DFT results

PET-OMat-S (machine-learned potential) gives HgZn6Se7 (space group R3m) a V/N of 24.6 Å³ per atom.
DFT (r2SCAN) predicts that Ba4CuAgAu2O8 (space group I4/mmm) (at 7.5 GPa) has a V/N of 16.2 Å³ per atom.
Experiment gives unstrained AgAlSe2 (I-42d) a volume of 23.83 Å³/atom (diffraction). DFT-PBEsol gives AgAlSe2 (space group P-4m2) (+1.5% biaxial strain in the (001) plane) a V/N of 24.3 Å³ per atom.
r2SCAN+SOC gives InNZr2 MAX phase (-1% axial strain in the [0001] direction) a V/N of 17.4 Å³ per atom.
DFT (r2SCAN) gives Cs3RbRhO4 (space group Cm) a V/N of 23.8 Å³ per atom.
MACE-MPA-0 (machine-learned potential) gives trigonal Mg2S4Ti (space group P-3m1) a V/N of 21.4 Å³ per atom.
DFT (r2SCAN) gives MgBi4O8 (space group P-1) a V/N of 15.2 Å³ per atom.
DFT-PBEsol predicts that ScGa2AlN4 (space group Pmm2) has a V/N of 11.8 Å³ per atom.
hybrid DFT (HSE06) gives cubic Cs3HO4S (space group P-43m) a V/N of 24.1 Å³ per atom.
hybrid DFT (HSE06) predicts that monoclinic Br2FeI2Li (space group C2) ((001) biaxial strain, ε = -0.75%) has a V/N of 39.0 Å³ per atom.
vdW-DF-cx predicts that CuAl3P2Te2 (space group P-4m2) has a V/N of 24.2 Å³ per atom.
r2SCAN+D3(BJ) gives monoclinic ClPTa (space group Cm) ((001) biaxial strain, ε = -2%) a V/N of 18.6 Å³ per atom.
GAM gives Sr3V2Se7 (space group I4/mmm) a V/N of 27.3 Å³ per atom.
Measurements on Ni3Sn (Fm-3m) find a volume of 13.37 Å³/atom (diffraction). DFT (r2SCAN) gives tetragonal Ni3Sn (space group I4/mmm) a V/N of 12.6 Å³ per atom.
SevenNet-l3i5 (machine-learned potential) gives monoclinic GdNbSe4 (space group C2/c) a V/N of 25.6 Å³ per atom.
DFT-PBEsol gives monoclinic LiNaPb2S3 (space group Cm) a V/N of 25.5 Å³ per atom.
In the lab, unstrained C6H8Cl6Cu2N4 (P-1) shows a volume of 13.16 Å³/atom (293 K, diffraction). PET-OMat-S+D3(BJ) (machine-learned potential) predicts that triclinic C6H8Cl6Cu2N4 (space group P-1) ((001) biaxial strain, ε = -2.4%) (remark: not the ground state) has a V/N of 12.2 Å³ per atom.
SevenNet-l3i5 (machine-learned potential) predicts that HfRuGe (space group Pnma) (-1% biaxial strain in the (100) plane) has a V/N of 16.7 Å³ per atom.
hybrid DFT (HSE06) predicts that trigonal RbLiMoO4 (rubidium lithium molybdate) (space group P31c) has a V/N of 18.5 Å³ per atom.
DFT-PBEsol gives tetragonal CdIn2Zr5 (space group I4/mmm) a V/N of 21.3 Å³ per atom.
DFT-PBEsol predicts that orthorhombic KNp2Te6 (space group Immm) ((001) biaxial strain, ε = +2%) has a V/N of 32.9 Å³ per atom.
In experiments on Ca2GeO4 (Pnma), the volume is 14.46 Å³/atom (295 K, diffraction). DFT-PBEsol gives K2NiF4-type calcium orthogermanate a V/N of 11.6 Å³ per atom.
r2SCAN+SOC predicts that monoclinic Ca2Sb2Zn (space group C2/m) has a V/N of 27.4 Å³ per atom.
DFT-PBEsol gives tetragonal AsCuNpO (space group P4/nmm) a V/N of 14.9 Å³ per atom.